Simulation summary

the FePd(11-20) surface in R-3m (5.3 Å thick film) was studied in PBEsol (remark: doubtful: differences from other cells or methods may come from unequal k-meshes, smearings or other settings), where its largest spin moment on one atom equals 3.012 μB.
F substituting for O (site 5 of 5) in Al2GeSiO7 in Cm (7.14% F) was studied in PBEsol (remark: doubtful: differences from other cells or methods may come from unequal k-meshes, smearings or other settings), where its largest spin moment on one atom equals 0.171 μB.
Within r2SCAN, N substituting for S in SnS2 in I41/amd (1 in 16) (remark: doubtful) is found to have a largest spin moment on one atom of 0.604 μB.
Within PBE, sidorenkite (Na3MnCPO7) is found to have a largest spin moment on one atom of 4.858 μB.
Within PBE, a Ni dopant on a Fe site in ScBi2FeO6 in R3 (1 in every 4 substituted) is found to have a largest spin moment on one atom of 3.947 μB.
the RbFeMo2O8(10-10) surface in P-3m1 (14.6 Å thick film) was studied in PBEsol+U, where its largest spin moment on one atom equals 4.085 μB.
Within PBE, a freestanding sheet of MgFeClBr3 is found to have a largest spin moment on one atom of 3.466 μB.
Within PBE, MnCoF4 in Cmm2 is found to have a largest spin moment on one atom of 4.444 μB.
Within LDA, a freestanding sheet of ReAg2Cl6 in R-3 (2L) is found to have a largest spin moment on one atom of 2.035 μB.
Within r²SCAN+rVV10, rhombohedral CrBr3 is found to have a largest spin moment on one atom of 3.045 μB. In experiments on it, the ordered moment is 2.74 μB (for Cr, extrapolated to 0 K, by neutron diffraction, on a powder).
Mo substituting for Nb (site 2 of 2) in LaYNb2O8 in C2 (1 in 4) was studied in LDA (remark: doubtful), where its largest spin moment on one atom equals 0.402 μB.
A vanadium dopant on a Zr site (next to 6 O) in Zr2O3Se in Pmm2 (1 in every 8 substituted) was studied in PBE (remark: doubtful), where its largest spin moment on one atom equals 0.945 μB.
Within PBE, the FePt2Hg(110) surface in P4/mmm (4.1 Å thick film) (remark: doubtful: differences from other cells or methods may come from unequal k-meshes, smearings or other settings) is found to have a largest spin moment on one atom of 3.271 μB.
Within PBEsol+U, CdMnS2 in R3m is found to have a largest spin moment on one atom of 4.465 μB.
N substituting for O in YAlO3 in R-3c (8.33% N) was studied in r2SCAN (remark: doubtful), where its largest spin moment on one atom equals 0.526 μB.
Within LDA (VWN), a freestanding sheet of AlVSe4 in P2/m (2L) is found to have a largest spin moment on one atom of 0.000 μB.
CuCrSe2 in R3m was studied in r2SCAN, where its largest spin moment on one atom equals 3.089 μB.
Within revTPSS, SrTi2B2O7 in R32 is found to have a largest spin moment on one atom of 0.893 μB.
The (0001) surface of hexagonal Gd2O3 in P-3m1 (11.9 Å film) was studied in PBE, where its largest spin moment on one atom equals 6.772 μB.
A neutral Mg vacancy defect in h-BN-type MgO (periodic cell with 32 atoms) was studied in PBE+D3(BJ), where its largest spin moment on one atom equals 0.410 μB.
Within PBEsol, a freestanding sheet of Na2ReI3Br3 is found to have a largest spin moment on one atom of 2.147 μB.
Within PBE+D3(BJ), VOF in Pmmn is found to have a largest spin moment on one atom of 1.839 μB.
Within PBE, Ta substituting for Zr in reidite (ZrSiO4) in I41/a (1 in 4) (remark: doubtful) is found to have a largest spin moment on one atom of 0.735 μB.
CuIn2Al3O8 in P1 was studied in RPBE, where its largest spin moment on one atom equals 0.000 μB.
AgP2VSe6 in C2 was studied in rev-vdW-DF2, where its largest spin moment on one atom equals 1.888 μB.
A freestanding sheet of VSnSe2S2 was studied in LDA, where its largest spin moment on one atom equals 0.002 μB.
NaCrO2 in C2/m was studied in rSCAN, where its largest spin moment on one atom equals 2.811 μB.
Within r2SCAN, a neutral Hf interstitial in ThHf2O6 in P-31m (27-atom cell) (remark: doubtful) is found to have a largest spin moment on one atom of 0.352 μB.
Within PBEsol, a neutral Cs vacancy defect in monoclinic CsH2PO4 in P2_1/m (periodic cell with 32 atoms) (remark: doubtful: the cell's symmetry or starting geometry may have kept it from a lower structure) is found to have a largest spin moment on one atom of 0.129 μB.
A freestanding sheet of VCoCr2Cl12 was studied in LDA, where its largest spin moment on one atom equals 2.661 μB.
VTaO4 in I-4m2 was studied in PBEsol, where its largest spin moment on one atom equals 1.440 μB.
Within PBEsol, Co5ZnO8 in F-43m is found to have a largest spin moment on one atom of 2.258 μB.